DFT results

Li₄GeO₄ in Cmcm, No. 63 was studied in DFT (PBE), where its cell length a equals 7.857 Å, its unit cell dimension b equals 7.397 Å, its c lattice constant equals 6.111 Å, its ρ equals 3.074 g cm⁻³, its mean nearest-neighbor separation equals 1.862 Å and its average distance from Ge to its 4 nearest neighbors equals 1.790 Å. As measured, Li4GeO4 (Cmcm) has a = 7.772 Å (polycrystal, powder X-ray Rietveld refinement, on the paper's own axes).
Within r²SCAN+D3(BJ), Hf₂SSe₂Te in Pm, No. 6 is found to have a cell length a of 6.441 Å, a unit cell dimension b of 3.775 Å and a c lattice constant of 6.523 Å.
A Ge dopant on an In site in wurtzite InN in P6₃mc, No. 186 (1 in 18) was studied in DFT (PBEsol), where its cell length a equals 3.512 Å, its c lattice constant equals 5.688 Å, its average bond length at the dopant site (4 nearest neighbors) equals 1.914 Å and its relative change in volume per atom equals -1.349 %.
Within DFT (PBEsol), TaSi₂ in P3₁12, No. 151 is found to have a cell length a of 4.763 Å and a c lattice constant of 6.561 Å.
Ga substituting for C in C in Ia-3 (1 in 32) was studied in r2SCAN meta-GGA, where its cell length a equals 4.558 Å and its relative change in volume per atom equals 5.802 %.
A Ta dopant on a Nb site in Nb₆AlIn in Pm3̄, No. 200 (4.17% Ta) was studied in DFT (PBE), where its cell length a equals 5.258 Å, its average bond length at the dopant site (14 nearest neighbors) equals 3.050 Å and its relative change in volume per atom equals -0.020 %.
TaSiAs in P4/nmm, No. 129 was studied in DFT (PBE), where its cell length a equals 3.516 Å, its c lattice constant equals 7.935 Å, its ρ equals 9.614 g cm⁻³, its mean nearest-neighbor separation equals 2.623 Å and its closest atom–atom distance equals 2.486 Å. Measurements on TaSiAs (P4/nmm) find a = 3.499, c = 7.857 Å (diffraction).
Within DFT (PBEsol), ZnGeP₂ in P4̄m2, No. 115 is found to have a cell length a of 3.806 Å and a c lattice constant of 5.452 Å.
Pb₄SnSe₄Te in R3m, No. 160 was studied in DFT (PBEsol), where its cell length a equals 4.337 Å, its c lattice constant equals 53.09 Å, its ρ equals 8.013 g cm⁻³, its mean nearest-neighbor separation equals 3.041 Å and its closest atom–atom distance equals 2.978 Å.
A Sb dopant on a Ge site in SnSiGe₂ in P4̄m2, No. 115 (6.25% Sb) was studied in DFT (PBEsol), where its cell length a equals 4.144 Å, its c lattice constant equals 5.867 Å, its average bond length at the dopant site (4 nearest neighbors) equals 2.716 Å and its relative change in volume per atom equals 1.977 %.
Within DFT (PBE), BiSbSe₃ in Pnma, No. 62 is found to have a cell length a of 12.63 Å, a unit cell dimension b of 4.096 Å, a c lattice constant of 11.61 Å, a ρ of 6.278 g cm⁻³, a mean nearest-neighbor separation of 2.730 Å and a closest atom–atom distance of 2.620 Å.
ZrTi₂N₃ in Immm, No. 71 was studied in DFT (PBE), where its cell length a equals 3.092 Å, its unit cell dimension b equals 4.397 Å, its c lattice constant equals 9.287 Å, its ρ equals 6.023 g cm⁻³, its mean nearest-neighbor separation equals 2.143 Å and its closest atom–atom distance equals 2.115 Å.
Within DFT (PBEsol), a sheet of MoWS4 is found to have a cell length a of 3.144 Å, a unit cell dimension b of 5.446 Å and a distance between the outermost atomic planes of 3.124 Å.
Within PBE+D3(BJ), SnSSe in P3m1, No. 156 is found to have a cell length a of 3.749 Å and a c lattice constant of 17.83 Å.
Within DFT (PBEsol), WMoSi2 in P-3m1 is found to have a cell length a of 3.097 Å, a c lattice constant of 7.034 Å, a ρ of 9.549 g cm⁻³, a mean nearest-neighbor separation of 2.503 Å and a closest atom–atom distance of 2.499 Å.
GaBPAs in R3m was studied in DFT (PBEsol), where its cell length a equals 3.580 Å and its c lattice constant equals 18.11 Å.
Within DFT (PBEsol), a Sn dopant on a Ga site (site 2 of 6) in Ga₆N₅As in P3m1, No. 156 (5.56% Sn) is found to have a cell length a of 3.279 Å, a c lattice constant of 16.88 Å, an average bond length at the dopant site (4 nearest neighbors) of 2.153 Å and a relative change in volume per atom of 1.651 %.
Al substituting for Si in Ge3SiO8 in P2/m (1 in 4) was studied in DFT (PBE), where its cell length a equals 4.434 Å, its unit cell dimension b equals 2.863 Å, its c lattice constant equals 8.880 Å, its average bond length at the dopant site (6 nearest neighbors) equals 1.914 Å and its relative change in volume per atom equals 0.940 %.
Pt₄GeSi₃ in Pm, No. 6 was studied in DFT (PBEsol), where its cell length a equals 5.619 Å, its unit cell dimension b equals 3.633 Å and its c lattice constant equals 5.964 Å.
fluorite-type CoSi₂ in Fm3̄m, No. 225 was studied in DFT (PBE), where its cell length a equals 5.358 Å. Experiment gives it a = 5.35 Å (C1).
zinc-blende BP in F-43m was studied in DFT (PBEsol), where its cell length a equals 4.527 Å, its ρ equals 2.990 g cm⁻³, its mean nearest-neighbor separation equals 1.960 Å and its average distance from B to its 4 nearest neighbors equals 1.960 Å. In the lab, BP (F-43m) shows a = 4.538 Å (zincblende, 298 K) and a density of 2.9 g/cm³ (cubic, 298 K).
Within DFT (PBE), a Br dopant on a Se site (site 2 of 6) in MgZnSe₂ in P3m1, No. 156 (1 in 18) is found to have a cell length a of 4.170 Å, a c lattice constant of 20.53 Å, an average bond length at the dopant site (4 nearest neighbors) of 2.804 Å and a relative change in volume per atom of 2.117 %.
Ti₄CN₃ in R3̄m, No. 166 was studied in DFT (PBE), where its cell length a equals 3.019 Å and its c lattice constant equals 29.61 Å.
Ge₂Al₂Se₅ in P3̄m1, No. 164 was studied in rVV10, where its cell length a equals 3.858 Å, its c lattice constant equals 15.97 Å, its ρ equals 4.792 g cm⁻³, its mean nearest-neighbor separation equals 2.689 Å and its mean spacing of neighbouring layers equals 15.97 Å.
AlSe in C2/m was studied in r²SCAN+D3(BJ), where its cell length a equals 10.13 Å, its unit cell dimension b equals 3.751 Å, its c lattice constant equals 5.731 Å, its ρ equals 3.358 g cm⁻³, its mean nearest-neighbor separation equals 2.449 Å and its β angle of the conventional unit cell equals 105.8 deg.
Within r2SCAN meta-GGA, a N dopant on an O site (next to 3 Sn and 1 Zn) in MgZnSn₄O₁₀ in Amm2, No. 38 (10% N) is found to have a cell length a of 10.31 Å, a unit cell dimension b of 3.981 Å, a c lattice constant of 10.32 Å, an average bond length at the dopant site (4 nearest neighbors) of 2.218 Å and a relative change in volume per atom of 1.240 %.
Pb substituting for Sn in Au6SnGe in Pmm2 (1 in 4) was studied in DFT (PBEsol), where its cell length a equals 4.754 Å, its unit cell dimension b equals 6.173 Å, its c lattice constant equals 4.925 Å, its average bond length at the dopant site (12 nearest neighbors) equals 3.021 Å and its relative change in volume per atom equals 1.174 %.
Within DFT (PBEsol), WMoB in P3m1, No. 156 is found to have a cell length a of 3.059 Å and a c lattice constant of 4.694 Å.
Within DFT (PBE), a Rh dopant on a Pt site in sperrylite (PtAs₂) (1 in 8) is found to have a cell length a of 6.050 Å, an average bond length at the dopant site (6 nearest neighbors) of 2.484 Å and a relative change in volume per atom of -0.405 %.
Within r2SCAN meta-GGA, substitutional Sn in rhombohedral Sb (1 in 32) is found to have a cell length a of 4.325 Å, a c lattice constant of 11.66 Å, an average bond length at the dopant site (6 nearest neighbors) of 3.143 Å and a relative change in volume per atom of -0.504 %.
S substituting for P in Ca2SnPCl3 in P4/mmm (1 in 4) was studied in DFT (PBEsol), where its cell length a equals 5.725 Å, its c lattice constant equals 5.613 Å, its average bond length at the dopant site (6 nearest neighbors) equals 2.907 Å and its relative change in volume per atom equals 0.695 %.
Within DFT (PBEsol), GaVC₂ in P1, No. 1 (remark: doubtful) is found to have a cell length a of 3.279 Å and a unit cell dimension b of 5.569 Å.